DFT results

## half-Heusler TiNiSb
HSE06+D3 results
calculated band gap: 0.00 eV

## bütschliite K2Ca(CO3)2
B3LYP results
calculated band gap: 6.37 eV

## antiferroelectric orthorhombic PbHfO3
BLYP results
calculated band gap: 2.95 eV
experimental value: band gap = 3.4 eV (perovskite, optical measurement)

## Cd4As2Br3 [Pa-3]
PBE+D3 results
calculated band gap: 1.05 eV

## scheelite-type BaMoO4, using the r²SCAN-relaxed structure
G0W0 from PBE results
calculated band gap: 6.48 eV
experimental value: optical gap = 4.5 eV (scheelite, powder, ball-milled 5 h at 500 rpm, crystallite size 24 nm, UV-Vis absorption)

## sillenite-type Bi12SiO20
SCAN results
calculated band gap: 2.66 eV
experimental value: band gap = 3.25 eV (sillenite, single crystal)

## Sm2Mn3Sb4S12 [C2/m]
BLYP results
remark: 4f levels left out
calculated band gap: 0.81 eV
experimental value: optical gap = 1.5 eV

## delta-Er2S3 [P2_1/m], using the r²SCAN-relaxed structure
CAM-B3LYP results
remark: 4f levels left out
calculated band gap: 5.10 eV
experimental value: band gap = 2.58 eV (monoclinic, single crystal)

## AlSb, after r2SCAN+rVV10 structural relaxation
hybrid DFT (HSE06) results
calculated band gap: 1.76 eV
experimental value: band gap = 1.62 eV (zincblende)

## defect chalcopyrite ZnGa2Se4
DFT (r2SCAN) results
calculated band gap: 2.04 eV
experimental value: band gap = 2.2 eV (defect chalcopyrite, 298 K, approximate)

## hexagonal La2O2S [P-3m1], using the r²SCAN-relaxed structure
G0W0 from PBE results
calculated band gap: 4.58 eV

## zircon-type ScPO4
hybrid DFT (HSE06) results
calculated band gap: 6.70 eV
experimental value: optical gap = 7.0 eV (single crystal, excitonic)

## monoclinic ZrO2
PBE0 results
calculated band gap: 6.06 eV
experimental value: band gap = 5.83 eV (monoclinic, direct)

## scheelite-type PbMoO4, using the r²SCAN-relaxed structure
G0W0 from r2SCAN results
calculated band gap: 4.40 eV

## layered Cs3Sb2I9, after r2SCAN+rVV10 structural relaxation
CAM-B3LYP results
calculated band gap: 4.05 eV
experimental value: band gap = 2.05 eV (layered perovskite)

## holmium orthoferrite (HoFeO3)
DFT (r2SCAN) results
remark: 4f levels left out
calculated band gap: 1.64 eV
experimental value: optical gap = 2.07 eV (taking the gap as direct, at room temperature, from a Tauc plot of absorbance, on a polycrystal)

## Rb3Nb2AsSe11 [Cc], after r2SCAN+rVV10 structural relaxation
r2SCANh results
calculated band gap: 1.97 eV

## NbI5 [P-1], after r2SCAN+rVV10 structural relaxation
QSGW results
calculated band gap: 1.66 eV
experimental value: NbI5 (phase not stated): band gap = 1.0 eV

## Cs2Hg3I8 [Cm], after r2SCAN+rVV10 structural relaxation
an optimally tuned hybrid with spin-orbit coupling results
calculated band gap: 3.47 eV

## tetragonal CaWO4, using the r²SCAN-relaxed structure
PBE0 results
calculated band gap: 6.48 eV

## Tl4Ta2S11 [P-1], after r2SCAN+rVV10 structural relaxation
evGW0 results
calculated band gap: 2.62 eV

## Ru2TiGe [Fm-3m]
DFT (PBE) results
calculated band gap: 0.00 eV

## LiGaO2 [Pna21]
r2SCANh results
calculated band gap: 4.90 eV
experimental value: band gap = 5.6 eV (orthorhombic)

## LaVO4 [P2_1/c]
optB86b-vdW results
calculated band gap: 3.49 eV
experimental value: band gap = 3.4 eV (monoclinic monazite, powder, 300 K, diffuse reflectance)

## BaTi5O11 [P2_1/c]
hybrid DFT (HSE06) results
calculated band gap: 4.38 eV

## PrLuSe3 [Cmcm]
r2SCAN+D4 results
remark: 4f levels left out
calculated band gap: 0.73 eV
experimental value: band gap = 1.56 eV (powder, diffuse reflectance)

## CsLaP4O12 [P21], on the r2SCAN structure
PBE0 results
calculated band gap: 7.94 eV

## neighborite (NaMgF3)
HSEsol results
calculated band gap: 9.35 eV

## β-GeS2 [P21/c]
revPBE+D3 results
calculated band gap: 2.26 eV
experimental value: GeS2 (amorphous): optical gap = 3.15 eV

## SrMg3SiN4 [I41/a], on the r2SCAN structure
CAM-B3LYP results
calculated band gap: 6.93 eV
experimental value: optical gap = 3.9 eV (tetragonal, UCr4C4-type)

## Al2SiO4(OH)2 [Pnma]
B3LYP results
calculated band gap: 7.74 eV

## triclinic RuP4
hybrid DFT (HSE06) results
calculated band gap: 1.96 eV
experimental value: band gap = 0.64 eV (h, triclinic, powder, 400 to 550 K, thermal gap, twice the resistivity activation energy, resistivity vs temperature)